{"compound": "brannerite-type MnV2O6", "space_group": "C2/m", "system": "-3% biaxial strain in the (010) plane", "method": "PET-OMat-S (machine-learned potential)", "volume [Å³/atom]": 11.3, "experimental value": "unstrained MnV2O6 (C2/m): volume 11.39 Å³/atom (diffraction)"}
{"compound": "RuTiCa2O6", "space_group": "P4/mmm", "method": "SevenNet-0 (machine-learned potential)", "volume [Å³/atom]": 11.9}
{"compound": "Al6GaAs6Sb", "space_group": "R3m", "system": "-1.5% (0001) biaxial strain", "method": "GFN1-xTB (tight binding)", "volume [Å³/atom]": 22.1}
{"compound": "SnTiBa2O6", "space_group": "P4/mmm", "method": "AM05", "volume [Å³/atom]": 13.3}
{"compound": "Zn10Ir3Eu2", "space_group": "P4/mbm", "method": "PBE+U", "volume [Å³/atom]": 17.9}
{"compound": "Ga3AsSb2", "space_group": "I-4m2", "method": "DFT-PBEsol", "volume [Å³/atom]": 26.6}
{"compound": "monoclinic MnCuO2", "method": "WC", "remark": "not the ground state", "volume [Å³/atom]": 11.3, "experimental value": "volume 11.38 Å³/atom (diffraction)"}
{"compound": "AgSn2", "space_group": "Fm-3m", "method": "DFT-PBE", "volume [Å³/atom]": 26.2}
{"compound": "AlYO3", "space_group": "Imma", "method": "PBEsol+D3(BJ)-ATM", "volume [Å³/atom]": 9.9, "experimental value": "AlYO3 (P63/mmc): volume 12.34 Å³/atom (diffraction)"}
{"compound": "TiNbO4", "space_group": "P21", "method": "MACE-MPA-0 (machine-learned potential)", "volume [Å³/atom]": 10.7}
{"compound": "SnAgNi2", "space_group": "Fm-3m", "method": "LAK", "volume [Å³/atom]": 15.4}
{"compound": "Zr2NbO6", "space_group": "Immm", "system": "-1.6% (001) biaxial strain", "method": "PET-MAD-S 1.6 (machine-learned potential)", "volume [Å³/atom]": 10.5}
{"compound": "hcp Co", "space_group": "P63/mmc", "method": "AM05", "volume [Å³/atom]": 10.3, "experimental value": "volume 11.08 Å³/atom (diffraction)"}
{"compound": "Li7InO4", "space_group": "Pmmm", "method": "PBE+D3(BJ)", "volume [Å³/atom]": 11.0}
{"compound": "B2AsSb", "space_group": "P-4m2", "system": "-1% (001) biaxial strain", "method": "MACE-MPA-0+D3(BJ) (machine-learned potential)", "volume [Å³/atom]": 15.5}
{"compound": "Ni9Fe2Mn", "space_group": "P4/mmm", "system": "-0.5% (001) biaxial strain", "method": "DFT-PBEsol", "volume [Å³/atom]": 10.6}
{"compound": "W5Ti2", "space_group": "Fmmm", "system": "under uniaxial strain of -0.75% in the [001] direction", "method": "EAM (force field)", "volume [Å³/atom]": 16.3}
{"compound": "Ga3Nb", "space_group": "I4/mmm", "method": "DFT (LDA)", "volume [Å³/atom]": 15.1, "experimental value": "volume 15.65 Å³/atom (293 K, diffraction)"}
{"compound": "CuCoOS", "space_group": "Cm", "method": "DFT-PBEsol", "volume [Å³/atom]": 13.3}
{"compound": "Ni6PtFe", "space_group": "Pmm2", "system": "+1.5% (001) biaxial strain", "method": "DFT-PBEsol", "volume [Å³/atom]": 11.3}
{"compound": "ZrSiC2", "space_group": "P63mc", "method": "DFT (LDA)", "volume [Å³/atom]": 13.0}
{"compound": "Fe4TaLaSi4", "space_group": "C2/m", "method": "SevenNet-0 (machine-learned potential)", "volume [Å³/atom]": 14.4}
{"compound": "Ga2CaP2", "space_group": "R-3m", "method": "PET-MAD-S 1.6 (machine-learned potential)", "volume [Å³/atom]": 21.0}
{"compound": "Pb3SeTe2", "space_group": "C2/m", "system": "C2/m atomic arrangement", "method": "DFT-PBEsol", "volume [Å³/atom]": 31.7}